Formula & Symmetry & System & experimental value & Method & Remark & Result \\
\hline
C5H11NO5 & #9 & at 6 GPa & C5H11NO5 (Cc) at ambient pressure: volume = 8.36 Å³/atom (122 K, diffraction) & HSE06+D3 & - & average volume per atom 6.8 Å³ per atom \\
Na2ThSb2 & P-3m1 & - & - & hybrid DFT (HSE06) & - & computed lowest direct band-gap energy E_dir 1.609 eV; Hill shear modulus 21.94 GPa; Young's modulus E in the Hill approximation 55.08 GPa; stiffness matrix element C11 73.06 GPa; stiffness matrix element C12 24.24 GPa; stiffness matrix element C13 23.85 GPa \\
Pd3Ge & Fm-3m & - & - & SCAN+rVV10 & - & average volume per atom 14.5 Å³ per atom \\
Pb2Cd5SeTe6 & #160 & on the lattice of Pb2Ge5SeTe6 & - & BEEF-vdW & - & computed VBM–CBM gap 0.00 eV \\
Sc6SnGeS4 & C2/m & -2% uniaxial strain along [010] & - & DFT (r2SCAN) & - & average volume per atom 19.3 Å³ per atom \\
C7H5NO5 & #2 & - & - & DD-r2SCANH & - & computed lowest direct band-gap energy E_dir 5.166 eV \\
KBiHfTiO6 & #216 & - & - & hybrid DFT (HSE06) & - & computed VBM–CBM gap 2.42 eV \\
PtFe6Ni7 & P4/mmm & at 3 GPa & - & DFT-PBEsol & - & net spin moment 1.42 μ_B/atom \\
C11H17NO3 & P1 & - & - & HSE06+D3(BJ) & doubtful & CBM effective mass 4.14 mₑ \\
double perovskite Cs2NaYbCl6 & - & +2.4% biaxial strain in the (001) plane & - & rSCAN & - & CBM effective mass 0.85 mₑ \\
niobium titanium molybdenum sulfide (NbTiMoS6) & #156 & +2% biaxial strain in the (0001) plane & - & vdW-DF-C09 & - & computed VBM–CBM gap 0.00 eV \\
Rb3ClBr2 & #164 & - & - & DFT (LDA) & - & CBM effective mass 0.36 mₑ \\
Pb4MnSe2Te3 & #107 & - & - & DFT (r2SCAN) & not the ground state & net spin moment 0.50 μ_B/atom \\
CaPb3Ge2O8 & C2 & -0.5% uniaxial strain along [010] & - & DD-r2SCANH & - & computed VBM–CBM gap 4.83 eV \\
tetraphosphorus nonasulfide & #14 & +2% uniaxial strain along [100], other dimensions held & - & HSE06+D3(BJ) & - & computed VBM–CBM gap 3.52 eV \\
Mg3MnO4 & Pmmm & -1.6% biaxial strain in the (010) plane & - & DFT (r2SCAN) & - & maximum site-projected spin moment 4.297 μB; orbital magnetic moment μL of the most magnetic species 0.002 μB; strain energy per atom 5.073 meV/atom; mean in-plane stress σ∥ (positive = tensile) -5.437 GPa \\
yttrium nitride (Y4N3) & #166 & at 8 GPa & - & DFT-PBEsol & - & mean density of states in a window of roughly ±0.2 eV centred on EF 0.218 states/eV per atom \\
Pb5S2SeTe2 & I4mm & - & - & DFT (LDA) & - & formation energy from the elements -0.52 eV atom⁻¹ \\
lanthanum sulfide iodide & #166 & on the lattice of SmSI & - & rev-vdW-DF2 & - & average nearest-neighbor distance ⟨dNN⟩ 2.955 Å; La-site bond length averaged over the 4 nearest neighbours 2.802 Å \\
intermetallic Li7Al & #2 & - & - & r2SCAN+SOC & doubtful: it includes the strain energy of another functional's geometry & formation energy from the elements -0.05 eV atom⁻¹ \\
ordered Ni3Si0.5Ge0.5 & #123 & -2% uniaxial strain along [100] & - & DFT-PBEsol & - & average volume per atom 10.6 Å³ per atom \\
intermetallic CoNi5 & #10 & +1% biaxial strain in the (100) plane & - & SevenNet-l3i5 (machine-learned potential) & - & average volume per atom 10.9 Å³ per atom \\
Al5GaN5As & P1 & - & - & PET-OMAD-S+D3(BJ) (machine-learned potential) & - & θD^el 670.6 K \\
cobalt palladium iridium germanide (CoPd2IrGe8) & #5 & at 6 GPa & - & MS-PBEl & - & mean density of states in a window of roughly ±0.4 eV centred on EF 0.286 states/eV per atom \\
Ni2In-type Mn2Sn & P63/mmc & spins ferromagnetic & - & DFT (r2SCAN) & - & formation energy from the elements 0.01 eV atom⁻¹ \\
intermetallic Nb2V2Pt & #6 & Pm order with 52% unlike pairs & - & DFT (r2SCAN) & - & formation energy from the elements -0.22 eV atom⁻¹ \\
strontium gallium silicide (Sr4GaSi3) & #25 & -1% uniaxial strain along [001] & - & WC & - & mean density of states in a window of roughly ±0.2 eV centred on EF 0.346 states/eV per atom \\
ordered Hf0.5Zr0.5Se0.5S2.5 & #6 & - & - & r2SCAN+D3(BJ) & - & average volume per atom 21.1 Å³ per atom \\
CaBiSe2Br & C2/m & +1.5% biaxial strain in the (001) plane & - & GLLB-SC & - & CBM effective mass 0.35 mₑ \\
AgTlVF6 & F-43m & - & - & DFT-PBEsol & - & average volume per atom 16.9 Å³ per atom \\
Ga3Al3P4As2 & P3m1 & - & - & PBEsol+SOC & - & hole effective mass mh* harmonically averaged over directions 0.254 mₑ; Hill shear modulus 46.37 GPa; Young's modulus E in the Hill approximation 116.7 GPa; stiffness matrix element C11 150.6 GPa; stiffness matrix element C12 49.51 GPa \\
SiNH6F & R3m & - & - & rev-vdW-DF2 & doubtful & hole effective mass mh* harmonically averaged over directions 7.002 mₑ \\